Simulation summary

DFT-HSE06 predicts that Cs2N3I in P4/mbm (on the lattice of Rb2N3I) has a calculated minimum direct band gap of 5.260 eV.
r2SCAN+D3(BJ) gives monoclinic Cd3Zn3Se2Te4 in Cm (at the lattice parameters of Cd3Zn3S2Te4) a calculated minimum direct band gap of 0.891 eV.
DFT-HSE06 gives trigonal Ca3SSe2 in P-3m1 (at 0.5 gigapascals) a calculated minimum direct band gap of 3.990 eV.
r2SCAN+rVV10 gives β-plumbic oxide (-1.5% [100] uniaxial strain) (remark: doubtful: the cells may differ in a second way, such as a distortion that only some of them made, so their differences needn't come from the stated change) a calculated minimum direct band gap of 0.415 eV.
DFT-HSE06 predicts that chalcopyrite silver indium ditelluride (at 1 gigapascals) has a calculated minimum direct band gap of 1.036 eV. Experimentally, AgInTe2 (I-42d) at ambient pressure has a smallest direct gap of 1.12 eV (300 K, absorption).
DFT-r2SCAN gives tetragonal BeZnGe2As4 in I-4 (+0.5% [110] uniaxial strain) a calculated minimum direct band gap of 1.152 eV.
DFT-HSE06 predicts that ZnN6 in C2 (+1% uniaxial strain along [100]) has a calculated minimum direct band gap of 5.003 eV.
AM05 gives monoclinic LiSn2I5 in C2 (-1% [100] uniaxial strain) a calculated minimum direct band gap of 1.405 eV.
DFT-HSE06 gives MgAg2SiTe4 in I-42m (-1% biaxial strain in the (100) plane) a calculated minimum direct band gap of 1.403 eV, an elastic strain energy of 0.860 meV/atom and a half-trace of the in-plane stress tensor (compression negative) of -0.441 GPa.
HSE06+D3(BJ) predicts that trigonal HfZrSnS6 in P312 has a calculated minimum direct band gap of 1.572 eV, a directional harmonic mean hole mass ⟨1/mh*⟩⁻¹ of 0.629 m_e, a Voigt–Reuss–Hill shear modulus of 26.73 GPa, an E_Hill of 66.40 GPa, a single-crystal elastic constant C11 of 135.9 GPa and a single-crystal elastic constant C12 of 35.26 GPa.
rVV10 predicts that orthorhombic Rb2PdS2 in Immm (+1% [100] uniaxial strain) has a calculated minimum direct band gap of 1.516 eV.
GW (G₀W₀@r2SCAN) gives tetragonal NaLaHfO4 in P4/nmm a calculated minimum direct band gap of 5.532 eV.
HISS predicts that cubic AlNbO4 (aluminum orthoniobate) in F-43m (at the lattice parameters of AlVO4) has a calculated minimum direct band gap of 7.452 eV.
DFT-HSE06 gives tetragonal ordered CuIn0.5Ga0.5Te2 in I-42m a calculated minimum direct band gap of 0.819 eV and a directional harmonic mean hole mass ⟨1/mh*⟩⁻¹ of 0.188 m_e. Experiment gives CuIn0.5Ga0.5Te2 (alloy, I-42d) a band gap of 1.27 eV (film, optical absorption).
DFT-HSE06 predicts that InGa5AlSb7 in R3m has a calculated minimum direct band gap of 0.588 eV and a directional harmonic mean hole mass ⟨1/mh*⟩⁻¹ of 0.122 m_e.
DFT-HSE06 predicts that Cd4SeTe3 in Amm2 has a calculated minimum direct band gap of 1.219 eV.
DFT-HSE06 predicts that Zr2Si3C5 in I-4m2 (remark: doubtful) has a calculated minimum direct band gap of 0.419 eV.
DFT-PBEsol predicts that cubic CsO4Br in F-43m has a calculated minimum direct band gap of 3.127 eV.
DD-RSH-CAM predicts that trigonal CaMg2N2 (calcium magnesium nitride) in P-3m1 (-2.25% uniaxial deformation along [0001], cell otherwise fixed) has a calculated minimum direct band gap of 3.745 eV. As measured, unstrained CaMg2N2 (P-3m1) has a band gap of 3.25 eV (powder, optical reflectance).
HISS+SOC predicts that trigonal Th2N2Se in P-3m1 (+1% [1-100] uniaxial strain) has a calculated minimum direct band gap of 2.873 eV.
AM05 predicts that rhombohedral CaSc2ZrO6 in R3 (at 5 gigapascals) has a calculated minimum direct band gap of 4.494 eV.
WC gives tetragonal Ga2S2Te in I41md (+3% uniaxial deformation along [100], cell otherwise fixed) a calculated minimum direct band gap of 1.960 eV.
HSEsol gives tetragonal CsAgZnTe2 in I-4m2 a calculated minimum direct band gap of 1.431 eV.
HISS gives orthorhombic ordered AlP0.5As0.5 in Pmn21 a calculated minimum direct band gap of 2.380 eV.
evGW@r2SCAN gives monoclinic Cd2P2O7 (cadmium diphosphate) in C2/m a calculated minimum direct band gap of 7.112 eV.
DFT-HSE06 predicts that chalcopyrite ZnSnN2 in I-42d has a calculated minimum direct band gap of 1.179 eV.
evGW0@r2SCAN gives monoclinic RbNaMgO2 in C2/c (biaxially strained by +1.5% in the (001) plane) a calculated minimum direct band gap of 5.248 eV.
DFT-PBEsol gives orthorhombic Li2CdGeSe2Te2 in Fmm2 (biaxially strained by +2% in the (010) plane) a calculated minimum direct band gap of 0.478 eV.
evGW@r2SCAN predicts that GaAl3N4 in R3m (-1% biaxial strain in the (0001) plane) has a calculated minimum direct band gap of 5.275 eV. As measured, Al0.75Ga0.25N (alloy, wurtzite, P63mc) has a band gap of 5.25 eV (film, 300 K, deep-UV photoluminescence).
RS-DDH gives tetragonal AlP (aluminum monophosphide) in P42/mnm (biaxially strained by +0.5% in the (100) plane) a calculated minimum direct band gap of 2.526 eV. In experiments on unstrained AlP (F-43m), the smallest direct gap is 3.62 eV.
r2SCAN+D3(BJ) predicts that rhombohedral Lu2CCl2 in R-3m (at 1.5 gigapascals) has a calculated minimum direct band gap of 1.298 eV.
DFT-PBEsol predicts that Cu2B2S3Se in C2 has a calculated minimum direct band gap of 1.454 eV.